Calculated properties

With GGA-PBEsol, we obtain for Co6PdNi (Pm) (-1.5% (001) biaxial strain) a d_max from Co to its first coordination shell of 2.581 Å and an out-of-plane strain ε⊥ for the (001) orientation of 0.871 %.
Calculations on CdZnO2 (R3m) with DFT-LDA (remark: without LO-TO splitting) yield a top zone-centre optical mode of 583 cm-1.
With GGA-PBE, we obtain for InGa3N4 (Amm2) a lattice parameter along the a axis of 3.302 Å, a lattice constant b of 6.620 Å, a c-axis length of 9.381 Å, a volumetric mass density of 6.154 g/cc, an average nearest-neighbor distance of 1.991 Å and a shortest N–neighbor distance in the first coordination shell of 1.940 Å.
With GGA-PBEsol, we obtain for cubic gallium antimonide (remark: without LO-TO splitting) a top zone-centre optical mode of 219 cm-1. In the lab, GaSb (F-43m) shows a highest zone-centre phonon of 225.6 cm⁻¹ (zinc blende, Raman scattering).
With r²SCAN, we obtain for TlIn2 (P6/mmm) a V/N of 28.1 Å³ per atom.
Calculations on Li3NbS4 (P-43m) (+0.75% (001) biaxial strain) with PET-OMat-S (machine-learned potential) yield a V/N of 28.6 Å³ per atom.
Calculations on niobium phosphide (Fm-3m) with SevenNet-l3i5 (machine-learned potential) yield a Hill shear modulus of 38.05 GPa, a Young's modulus (Voigt–Reuss–Hill average) of 105.3 GPa, an elastic stiffness constant C11 of 351.3 GPa, an elastic stiffness constant C12 of 50.67 GPa, an elastic stiffness constant C44 of 7.21 GPa and an isotropic Poisson ratio (VRH) of 0.384.
Calculations on SiC (P-6m2) (+1.2% biaxial strain in the (0001) plane) with GFN1-xTB (tight binding) (remark: doubtful) yield an effective mass of electrons of 0.83 m₀. Measurements on unstrained SiC (phase not stated) find an electron mass of 0.6 m_e (mean value).
Calculations on HfZrC2 (P4/mmm) (uniaxially strained by -3.6% along [001], zero transverse strain) with GGA-PBEsol (remark: without LO-TO splitting) yield a top zone-centre optical mode of 637 cm-1.
Calculations on HfSnS2Se2 (P3m1) with PBE+D3(BJ) yield a V/N of 23.7 Å³ per atom.
With rSCAN, we obtain for Ag5AuSn2 (Pmm2) an average DOS within approximately ±0.2 eV of the Fermi level of 0.284 states/eV per atom.
With MACE-MPA-0 (machine-learned potential), we obtain for Li2ZnOSe (P4/mmm) a softest optical mode frequency at q = 0 (negative if unstable) of -89.69 cm-1.